Calculated properties

[PBEsol] fcc palladium, (001) plane strained biaxially by +2.25%: electronic DOS in a window of about ±0.2 eV centered on the Fermi energy = 2.080 states/eV per atom, average Fermi velocity = 3.036 10⁵ m/s, directionally averaged bare plasma frequency = 7.500 eV, basal-plane Drude plasma energy ħω_p = 7.515 eV, ħω_p,c = 7.470 eV, mean ρ0 × λ over crystal directions = 4.079 10⁻¹⁶ Ω m²; vs expt.: unstrained Pd (Fm-3m): plasma energy 5.5 eV, plasma energy 5.67 eV (from infrared Drude fit, optical), plasma energy 6.5 eV (crystalline, Drude range up to 0.16 eV, damping 0.16 eV, optical)
[PET-OMAD-S (machine-learned potential)] GaAlN₂ (I4̄2d): formation enthalpy = -1.04 eV per atom
[PBEsol] lithium fluoride (Fm3̄m), pressurized to 3 GPa: average volume per atom = 7.7 Å³ per atom; vs expt.: LiF (Fm-3m) at ambient pressure: volume 8.17 Å³/atom (diffraction)
[PBEsol] NiSi (Pnma), on the lattice of PtSi: average distance from each atom to its closest neighbor = 2.387 Å, average distance from the Ni site to its 10 nearest neighbors = 2.666 Å
[PET-OMat-S (machine-learned potential)] B2 PdCu (Pm-3m) (remark: without LO-TO splitting): ω_max(Γ) = 209 cm-1
[PBE] fluorite-type scandium(II) hydride (Fm3̄m): bulk modulus B0 = 103 GPa; vs expt.: bulk modulus 114 GPa
[PBE] δ-TiH2 (Fm-3m): electronic DOS in a window of about ±0.2 eV centered on the Fermi energy = 0.585 states/eV per atom, average Fermi velocity = 1.894 10⁵ m/s
[PBEsol] MoTiN (P3m1): bulk modulus B0 = 247 GPa
[PBE0@PBE] B₂AsSb (R3m), +3% [0001] uniaxial strain: calculated smallest valence-to-conduction band gap at the same k-point = 2.919 eV
[WC] ZrScRu2 (P4/mmm) (remark: doubtful: it includes the strain energy of another functional's geometry): energy relative to the composition-weighted average of ZrRu and ScRu in their Pm3̄m forms = -57.45 meV atom⁻¹
[PBEsol] SnGeO₄ (Cmmm): bulk modulus B0 = 210 GPa
[PBEsol on HSE06 bands + SOC] wurtzite boron monophosphide (P6₃mc), (112̄0) plane strained biaxially by +1.6% (remark: doubtful): directionally averaged electron mobility at 300 K = 3096 cm2/V·s, 300 K electron mobility averaged within the strain plane = 3391 cm2/V·s, 300 K electron mobility, perpendicular to the plane of strain = 2508 cm2/V·s, μh (300 K, directional average) = 3308 cm2/V·s, hole mobility at 300 K averaged over directions in the strained plane = 2111 cm2/V·s; vs expt.: unstrained BP (F-43m): electron mobility 120 cm²/(V s) (300 K, drift mobility, purest material); unstrained BP (zincblende, F-43m): hole mobility 500 cm²/(V s) (300 K, heavy holes)
[PET-OMAD-S (machine-learned potential)] ZrLu₂B₆ (R3̄m): isotropic aggregate VS = 4.292 km s⁻¹, Debye temperature derived from elastic moduli = 641.5 K
[r2SCAN] C15 W₂Hf, +1% [111] uniaxial strain: electronic DOS in a window of about ±0.2 eV centered on the Fermi energy = 0.387 states/eV per atom, E_strain = 1.603 meV atom⁻¹, uniaxial stress (tension positive) = 2.867 GPa
[PBEsol] fergusonite lanthanum orthoniobate (C2/c): unit-cell edge length a = 7.238 Å, b-axis length = 11.41 Å, unit-cell parameter c = 5.151 Å, ρ_calc = 6.043 g cm⁻³, average distance from each atom to its closest neighbor = 1.974 Å, lattice parameter β (conventional cell) = 130.1 degrees; vs expt.: a = 5.558, b = 11.529, c = 5.201 Å (monoclinic fergusonite, 300 K, I2/a setting, powder XRD, on the paper's own axes), density 5.906 g/cm³ (monoclinic, powder, X-ray density, XRD unit cell)
[PBEsol] antifluorite dirubidium sulfide, (001) plane strained biaxially by +1.6% (remark: doubtful): mh* (harmonic average over directions) = 2.443 m0
[optB88-vdW] beryllium (P6₃/mmc), +1.2% [0001] uniaxial strain: (ρλ)_c = 26.39 10⁻¹⁶ Ω m², E_strain = 1.276 meV atom⁻¹, uniaxial stress (tension positive) = 4.426 GPa
[PBEsol+D3(BJ)] δ-SnAu (P6₃/mmc), pressurized to 2 GPa: electronic DOS in a window of about ±0.2 eV centered on the Fermi energy = 0.316 states/eV per atom, average Fermi velocity = 11.60 10⁵ m/s
[PBEsol] half-Heusler SnAuLu: bulk modulus B0 = 96 GPa
[PBEsol] ZnBe₃Se₄ (P4̄3m): isotropic aggregate VS = 3.096 km s⁻¹, Debye temperature derived from elastic moduli = 389.3 K
[vdW-DF] nickel disilicide (Fm3̄m): electronic DOS in a window of about ±0.2 eV centered on the Fermi energy = 0.314 states/eV per atom, average Fermi velocity = 7.230 10⁵ m/s
[PBEsol] Mo₂WTa (Fm3̄m): average volume per atom = 15.9 Å³ per atom
[B3LYP] CZGeS (I4̄2m), fixed Cu₂ZnGeSe₄ cell: calculated smallest valence-to-conduction band gap at the same k-point = 1.072 eV; vs expt.: unstrained Cu2ZnGeS4 (stannite, I-42m): band gap 2.25 eV (300 K, direct)
[CHGNet 0.3.0 (machine-learned potential)] Ti2AlC MAX phase (P63/mmc), +2% biaxial strain in the (0001) plane, other dimensions held: E_strain = 9.523 meV atom⁻¹, mean biaxial stress (tension positive) = 4.964 GPa
[PBEsol] Al₂CuRh (Fm3̄m) (remark: without LO-TO splitting): ω_max(Γ) = 312 cm-1
[PBEsol] BeCdZnTe3 (P3m1): bulk modulus B0 = 49 GPa
[PBEsol] AlB₂N₂P (I4̄m2), -1.2% [100] uniaxial strain: calculated smallest valence-to-conduction band gap at the same k-point = 0.988 eV
[PBE] cadmium monosulfide (Cmc2₁): electron effective mass = 0.12 m0; vs expt.: CdS (phase not stated): electron mass 0.21 m_e (averaged effective mass)
[PBE] VTa₂B₆ (R3̄m): electronic DOS in a window of about ±0.4 eV centered on the Fermi energy = 0.407 states/eV per atom, energy relative to the composition-weighted average of TaB₂ and VB₂ in their P6/mmm forms = 10.77 meV atom⁻¹
[PBEsol on HSE06 bands + SOC] Be2C (Fm-3m), -0.8% biaxial strain in the (001) plane: directionally averaged electron mobility at 300 K = 2390 cm2/V·s, 300 K electron mobility averaged within the strain plane = 2063 cm2/V·s, 300 K electron mobility, perpendicular to the plane of strain = 3045 cm2/V·s, μh (300 K, directional average) = 1021 cm2/V·s, hole mobility at 300 K averaged over directions in the strained plane = 942.6 cm2/V·s
[WC] β-dimagnesium silicide, -1.6% [111] uniaxial strain: average volume per atom = 20.9 Å³ per atom; vs expt.: unstrained Mg2Si (Fm-3m): volume 21.34 Å³/atom (diffraction)
[r2SCAN] PtRhCu₂ (I4/mmm): mean ρ0 × λ over crystal directions = 6.327 10⁻¹⁶ Ω m², ρλ figure of merit for basal-plane transport = 5.856 10⁻¹⁶ Ω m², (ρλ)_c = 7.538 10⁻¹⁶ Ω m², VRH Poisson's ratio = 0.377, longitudinal sound speed in the polycrystalline material = 4.632 km s⁻¹, isotropic aggregate VS = 2.058 km s⁻¹